We ran DFT (PBEsol) on Ni5Cu7 (space group P3m1) and found that its near-Fermi-level density of states (DOS, window half-width ≈ 0.4 eV) is 0.942 states/eV per atom, its degree of spin polarisation around E_F is -33.49 % and its max. atomic spin moment m_s is 0.447 Bohr magnetons.
When AgTiSnS4 (space group Imma) (-1% [001] uniaxial strain) is calculated with DFT-LDA, the near-Fermi-level density of states (DOS, window half-width ≈ 0.4 eV) is 0.330 states/eV per atom.
When Be8HfSc3 (space group Fmmm) is calculated with r2SCAN+SOC, the near-Fermi-level density of states (DOS, window half-width ≈ 0.4 eV) is 0.585 states/eV per atom.
When Ta2Pt2GeSi (space group Pmc21) is calculated with HSE06 hybrid DFT, the near-Fermi-level density of states (DOS, window half-width ≈ 0.4 eV) is 0.388 states/eV per atom.
When LuCo3CuC (space group P6/mmm) (-0.8% [0001] uniaxial strain) is calculated with DFT (PBEsol), the near-Fermi-level density of states (DOS, window half-width ≈ 0.4 eV) is 0.969 states/eV per atom, the E_strained − E_unstrained is 0.787 meV atom⁻¹ and the tension-positive uniaxial stress is -2.557 GPa.
We ran HSE06 hybrid DFT on Ba6Bi3N2 (space group I4/mmm) (remark: doubtful: it relaxed to a cell whose proportions differ from the given one's by over 8%) and found that its near-Fermi-level density of states (DOS, window half-width ≈ 0.4 eV) is 0.599 states/eV per atom.
When Ti2V4MoWGe4 (space group Cm) (using the Ti2V4MoWSi4 cell parameters) is calculated with BEEF-vdW, the near-Fermi-level density of states (DOS, window half-width ≈ 0.4 eV) is 0.698 states/eV per atom.
We ran DFT (PBEsol) on Mn3Rh (space group P-4m2) and found that its near-Fermi-level density of states (DOS, window half-width ≈ 0.4 eV) is 1.106 states/eV per atom and its max. atomic spin moment m_s is 2.026 Bohr magnetons. Experimentally, Mn3Rh (Pm-3m) has an ordered moment of 3.6 μB (for Mn, 77 K, neutron powder diffraction).
When MnCu7 (space group I4/mmm) (using the MnPt7 cell parameters) is calculated with DFT (PBEsol), the near-Fermi-level density of states (DOS, window half-width ≈ 0.4 eV) is 0.447 states/eV per atom and the max. atomic spin moment m_s is 3.953 Bohr magnetons.
We ran HSE06 hybrid DFT on NbMo2Pt2Ga6 (space group Cm) and found that its near-Fermi-level density of states (DOS, window half-width ≈ 0.4 eV) is 0.333 states/eV per atom.
When TaW2ReS8 (space group Cm) (+2% [001] uniaxial strain) is calculated with r2SCAN+D3(BJ), the near-Fermi-level density of states (DOS, window half-width ≈ 0.4 eV) is 0.332 states/eV per atom, the E_strained − E_unstrained is 4.500 meV atom⁻¹ and the tension-positive uniaxial stress is 3.890 GPa.
We ran DFT (PBEsol) on SnHg2STe2 (space group C2/m) and found that its near-Fermi-level density of states (DOS, window half-width ≈ 0.4 eV) is 0.316 states/eV per atom.
When Mo3VSe8 (space group Imm2) is calculated with r2SCAN+rVV10, the near-Fermi-level density of states (DOS, window half-width ≈ 0.4 eV) is 0.331 states/eV per atom.
When Ge3Bi2Se3Te3 (space group R3m) is calculated with SCAN+rVV10, the near-Fermi-level density of states (DOS, window half-width ≈ 0.4 eV) is 0.211 states/eV per atom.
When Hg3Bi3Te5Se (space group Cm) is calculated with r2SCAN meta-GGA, the near-Fermi-level density of states (DOS, window half-width ≈ 0.4 eV) is 0.316 states/eV per atom, the Poisson's ratio ν_H in the Hill approximation is 0.313, the longitudinal acoustic velocity (polycrystalline average) is 2.420 km s⁻¹, the v_t (polycrystal) is 1.262 km s⁻¹ and the θ_D^el is 132.7 K.
When Nb3WFe2 (space group P4/mmm) (FM) is calculated with MVS, the near-Fermi-level density of states (DOS, window half-width ≈ 0.4 eV) is 0.854 states/eV per atom, the degree of spin polarisation around E_F is 17.94 % and the max. atomic spin moment m_s is 2.491 Bohr magnetons.
When InSb4Te7 (space group P-3m1) (+1.6% biaxial strain in the (0001) plane) is calculated with HSE06+D3(BJ), the near-Fermi-level density of states (DOS, window half-width ≈ 0.4 eV) is 0.220 states/eV per atom.
When Ru4Rh2NiAl7 (space group C2/m) (P = 6 GPa) is calculated with HSE06 hybrid DFT, the near-Fermi-level density of states (DOS, window half-width ≈ 0.4 eV) is 0.193 states/eV per atom.
When Zr6FeCd5 (space group Immm) (P = 2 GPa) is calculated with r2SCAN+SOC, the near-Fermi-level density of states (DOS, window half-width ≈ 0.4 eV) is 0.674 states/eV per atom.
When brownmillerite Sr2Fe2O5 (space group Pbcm) (+1.6% [010] uniaxial strain) is calculated with r2SCAN meta-GGA, the near-Fermi-level density of states (DOS, window half-width ≈ 0.4 eV) is 0.186 states/eV per atom, the degree of spin polarisation around E_F is -71.68 %, the max. atomic spin moment m_s is 3.884 Bohr magnetons, the E_strained − E_unstrained is 0.475 meV atom⁻¹ and the tension-positive uniaxial stress is 0.724 GPa. Experiment gives unstrained Sr2Fe2O5 (Pnma) an ordered moment of 4.5 μB (for Fe, 77 K).
We ran DFT (PBEsol) on monoclinic Nb12O29 and found that its near-Fermi-level density of states (DOS, window half-width ≈ 0.4 eV) is 0.176 states/eV per atom.
When Sr2CoO3Cl (space group P4/nmm) (FM) is calculated with DFT (PBEsol), the near-Fermi-level density of states (DOS, window half-width ≈ 0.4 eV) is 0.566 states/eV per atom, the degree of spin polarisation around E_F is -48.38 % and the max. atomic spin moment m_s is 1.861 Bohr magnetons. Experiment gives Sr2CoO3Cl (P4/nmm) an ordered moment of 2.82 μB (for Co, at 3 K, by neutron diffraction, on a powder).
When NbSn2 (space group Fddd) (+1.6% biaxial strain in the (001) plane) is calculated with r2SCAN meta-GGA, the near-Fermi-level density of states (DOS, window half-width ≈ 0.4 eV) is 0.507 states/eV per atom, the E_strained − E_unstrained is 6.886 meV atom⁻¹ and the mean in-plane stress (negative in compression) is 3.085 GPa.
We ran r2SCAN+SOC on ordered Au2Al0.5Ga0.5 (space group Pmc21) and found that its near-Fermi-level density of states (DOS, window half-width ≈ 0.4 eV) is 0.218 states/eV per atom.
We ran r2SCAN meta-GGA on Y3Pd2Ga7 (space group R-3m) (using the Y3Pd2Al7 cell parameters) and found that its near-Fermi-level density of states (DOS, window half-width ≈ 0.4 eV) is 0.411 states/eV per atom.
We ran r2SCAN meta-GGA on OsGaO4 (space group P21/c) (+0.5% biaxial strain in the (100) plane) and found that its near-Fermi-level density of states (DOS, window half-width ≈ 0.4 eV) is 0.529 states/eV per atom, its E_strained − E_unstrained is 0.592 meV atom⁻¹ and its mean in-plane stress (negative in compression) is 2.148 GPa.
We ran HSE06 hybrid DFT on Ni12AlAgCu2 (space group P-1) (+3% biaxial strain in the (010) plane, other dimensions held) and found that its near-Fermi-level density of states (DOS, window half-width ≈ 0.4 eV) is 0.237 states/eV per atom, its degree of spin polarisation around E_F is -3.16 % and its max. atomic spin moment m_s is 0.954 Bohr magnetons.
We ran DFT-LDA on LaSc3Co4Ge2Si2 (space group I4mm) (biaxially strained by -2% in the (001) plane) and found that its near-Fermi-level density of states (DOS, window half-width ≈ 0.4 eV) is 0.690 states/eV per atom.
When Hf4CO (space group Imma) is calculated with DFT (PBEsol), the near-Fermi-level density of states (DOS, window half-width ≈ 0.4 eV) is 0.613 states/eV per atom and the structural energy difference relative to the Cmmm form is 61.94 meV atom⁻¹.
When In2B4PSb5 (space group P3m1) (biaxially strained by +1.5% in the (0001) plane) is calculated with r2SCAN meta-GGA, the near-Fermi-level density of states (DOS, window half-width ≈ 0.4 eV) is 0.314 states/eV per atom.
When Ba4ZrTaRu2O12 (space group R-3m) (biaxially strained by +0.5% in the (0001) plane) is calculated with r2SCAN+D3(BJ), the near-Fermi-level density of states (DOS, window half-width ≈ 0.4 eV) is 0.224 states/eV per atom, the degree of spin polarisation around E_F is -99.18 % and the max. atomic spin moment m_s is 0.952 Bohr magnetons.
When ScAuAl (space group P-62c) (biaxially strained by +1.6% in the (10-10) plane) is calculated with HSE06 hybrid DFT, the near-Fermi-level density of states (DOS, window half-width ≈ 0.4 eV) is 0.358 states/eV per atom and the mean in-plane stress (negative in compression) is 2.909 GPa.